compound & symmetry & system & method & remark & result & observed \\
\hline
Mg1 Pb1 Sn2 Te4 & P2/m, no. 10 & - & r2SCAN & - & ΔEf -0.47 eV/atom & - \\
Na1 Rb1 Te1 & P4/nmm, no. 129 & - & SevenNet-0 (machine-learned potential) & doubtful: it relaxed to a cell whose proportions differ from the given one's by over 8% & frequency of the lowest Γ-point optical mode (negative values denote imaginary frequencies) 43.99 cm-1 & - \\
Au2 K1 Rb1 Se2 & Amm2, no. 38 & - & PBEsol & - & highest Γ-point phonon frequency of the simulation cell 235.5 cm-1 & - \\
YRhF6 & R-3 & - & rev-vdW-DF2 & doubtful: it relaxed to a cell whose proportions differ from the given one's by over 8% & volume 14.0 Å³ per atom & - \\
Bi2 O6 W1 & Aea2, no. 41 & [010] axis strained uniaxially by -2.25% & evGW0@r²SCAN & - & calculated Eg 3.69 eV & - \\
Li3 Tl1 & Fm-3m, no. 225 & +0.5% biaxial strain parallel to (111) & HSE06 & - & volume 18.6 Å³ per atom & unstrained Li3 Tl1 (Fm-3m): volume = 18.55 Å³/atom (diffraction) \\
In4 P3 Sb1 & I-42m, no. 121 & - & TASK & - & harmonic average of the effective mass of holes over crystal directions 0.166 mₑ & - \\
Hg1 Mg2 S5 Zn2 & R3m, no. 160 & with the lattice vectors of Mg2HgZn2Se5 & HSEsol & - & calculated minimum direct band gap 1.605 eV & - \\
Al1 Ge1 Ti4 & I422, no. 97 & - & HSE06 & - & volume 16.4 Å³ per atom & - \\
Cs2KZrOH5 & I4mm & -1% uniaxial strain along [100] & r2SCAN & - & cell parameter along the c axis 9.581 angstrom; crystal density 3.364 g/cm³; average nearest-neighbor distance 2.313 angstrom; smallest first-neighbour distance of cesium 3.229 angstrom; longest Cs–X distance (X = first-shell neighbor) 3.472 angstrom; mean transverse strain ε_trans 0.253 % & - \\
Ag1 Cu1 Mg6 & I4/mmm, no. 139 & - & HSE06 & - & frequency of the lowest Γ-point optical mode (negative values denote imaginary frequencies) 61.52 cm-1 & - \\
Al1 K3 P2 & Ibam, no. 72 & - & PBE0 & - & calculated Eg 2.23 eV & - \\
Cu2 Sc1 Si2 & Fmmm, no. 69 & - & PET-OMat-S (machine-learned potential) & - & volume 14.7 Å³ per atom & - \\
F4 Rb2 V1 & I4/mmm, no. 139 & -0.5% biaxial strain parallel to (001) & LC-ωPBE & - & calculated Eg 8.93 eV & - \\
As1 In3 P1 Sb1 & P3m1, no. 156 & - & HISS & - & volume 28.9 Å³ per atom & - \\
Cd2 S3 Te1 Zn2 & P3m1, no. 156 & - & HSE06 & - & ΔEf -0.71 eV/atom & - \\